First-principles data

DFT (r2SCAN) gives LaGaAsBi (C222_1, orthorhombic) (at a pressure of 1 GPa) a lattice constant a of 4.286 Å, a lattice constant b of 22.80 Å, a lattice constant c of 4.310 Å, a density of 7.769 g/cm³, a mean distance to the nearest neighbour of 2.864 Å and a shortest distance from La to its first shell of neighbours of 3.207 Å.
DFT (PBEsol) predicts that CuFeSb (P4/nmm, tetragonal) has a lattice constant a of 3.849 Å, a lattice constant c of 6.202 Å, a density of 8.717 g/cm³ and a mean distance to the nearest neighbour of 2.594 Å. Experiment gives it a = 3.912, c = 6.262 Å (polycrystal, 300 K, structure refinement).
DFT (r2SCAN) predicts that Pd2Zn3 (P-3m1, trigonal) has a lattice constant a of 4.224 Å, a lattice constant c of 5.149 Å, a density of 8.537 g/cm³, a mean distance to the nearest neighbour of 2.533 Å, a shortest distance from Zn to its first shell of neighbours of 2.523 Å and a longest distance from Zn to its first shell of neighbours of 3.040 Å.
DFT (r2SCAN) predicts that YZrTiNi9 (R3m) (+2% biaxial strain in the (0001) plane) has a lattice constant a of 4.896 Å, a lattice constant c of 23.11 Å, a density of 7.853 g/cm³, a mean distance to the nearest neighbour of 2.473 Å, a shortest distance from Ti to its first shell of neighbours of 2.748 Å and a longest distance from Ti to its first shell of neighbours of 3.198 Å.
DFT (r2SCAN) predicts that HfZrNi4Si4 (Cmmm, orthorhombic) has a lattice constant a of 5.288 Å, a lattice constant b of 9.617 Å, a lattice constant c of 5.287 Å, a density of 7.620 g/cm³ and a mean distance to the nearest neighbour of 2.375 Å.
DFT (r2SCAN) predicts that ScZr5N6 (C2/m, monoclinic) (at a pressure of 4 GPa) has a lattice constant a of 5.574 Å, a lattice constant b of 9.653 Å, a lattice constant c of 5.572 Å, a density of 6.874 g/cm³, a mean distance to the nearest neighbour of 2.260 Å and a mean distance from the Zr site to its 6 nearest neighbours of 2.279 Å.
rVV10 gives C12H10P2Te2 (P1, triclinic) (at a pressure of 4 GPa) a lattice constant a of 4.016 Å, a lattice constant b of 9.040 Å, a lattice constant c of 9.194 Å, a density of 2.741 g/cm³, a mean distance to the nearest neighbour of 1.303 Å and a shortest distance from Te to its first shell of neighbours of 2.129 Å.
DFT (PBEsol) predicts that wurtzite aluminum arsenide (under uniaxial strain of +2% in the [0001] direction) has a lattice constant a of 3.993 Å, a lattice constant c of 6.720 Å, a density of 3.648 g/cm³, a mean distance to the nearest neighbour of 2.462 Å, a shortest distance from Al to its first shell of neighbours of 2.462 Å and a longest distance from Al to its first shell of neighbours of 2.494 Å. In the lab, unstrained AlAs (cubic, F-43m) shows a density of 3.76 g/cm³ (300 K).
hybrid DFT (HSE06) predicts that CsNaOsO4 (I-4, tetragonal) has a lattice constant a of 6.440 Å, a lattice constant c of 8.115 Å, a density of 4.047 g/cm³, a mean distance to the nearest neighbour of 2.065 Å, a shortest distance from O to its first shell of neighbours of 1.779 Å and a longest distance from O to its first shell of neighbours of 1.779 Å.
DFT (PBEsol) predicts that CrRuFe2 (P4/mmm, tetragonal) (under uniaxial strain of +1.6% in the [110] direction) (remark: doubtful) has a lattice constant a of 3.576 Å, a lattice constant c of 3.591 Å, a density of 9.577 g/cm³, a mean distance to the nearest neighbour of 2.508 Å, a shortest distance from Fe to its first shell of neighbours of 2.508 Å and a longest distance from Fe to its first shell of neighbours of 2.549 Å.
DFT (r2SCAN) predicts that MoWCo4Ni2 (Cmmm, orthorhombic) ((010) in-plane biaxial strain of -1.2%) has a lattice constant a of 5.041 Å, a lattice constant b of 7.088 Å, a lattice constant c of 5.042 Å, a density of 11.67 g/cm³, a mean distance to the nearest neighbour of 2.513 Å and a shortest distance from Mo to its first shell of neighbours of 2.513 Å.
hybrid DFT (HSE06) gives Rb4HfSe4 (I-42m, tetragonal) ((001) in-plane biaxial strain of +2.25%) a lattice constant a of 8.296 Å, a density of 2.926 g/cm³, a mean distance to the nearest neighbour of 2.898 Å, a shortest distance from Hf to its first shell of neighbours of 2.522 Å and a longest distance from Hf to its first shell of neighbours of 2.522 Å.
r2SCAN+D3(BJ) predicts that C24H22N2O4 (P-1, triclinic) (at a pressure of 1.5 GPa) has a lattice constant a of 4.825 Å, a lattice constant b of 5.878 Å, a lattice constant c of 15.79 Å, a density of 1.595 g/cm³, a mean distance to the nearest neighbour of 1.153 Å and a shortest distance from H to its first shell of neighbours of 1.077 Å.
DFT (PBEsol) predicts that DyCu2Si2 (I4/mmm, tetragonal) (under uniaxial strain of +1% in the [001] direction) has a lattice constant a of 3.913 Å, a lattice constant c of 10.03 Å, a density of 7.476 g/cm³, a mean distance to the nearest neighbour of 2.488 Å, a shortest distance from Cu to its first shell of neighbours of 2.368 Å and a longest distance from Cu to its first shell of neighbours of 2.368 Å. Experimentally, unstrained DyCu2Si2 (ThCr2Si2 type, I4/mmm) has a = 3.965, c = 9.962 Å (powder, 300 K, X-ray diffraction).
hybrid DFT (HSE06) gives Pb6S5Se (C2/m, monoclinic) (under uniaxial strain of -1.6% in the [100] direction) a lattice constant a of 7.229 Å, a lattice constant b of 12.79 Å, a lattice constant c of 7.396 Å, a density of 7.640 g/cm³, a mean distance to the nearest neighbour of 2.967 Å and a shortest distance from Se to its first shell of neighbours of 3.043 Å.
DFT (r2SCAN) gives MnAu6Ag2 (C2/m, monoclinic) a lattice constant a of 9.204 Å, a lattice constant b of 4.051 Å, a lattice constant c of 8.755 Å, a density of 15.56 g/cm³, a mean distance to the nearest neighbour of 2.865 Å and a β of the conventional cell of 108.3 °.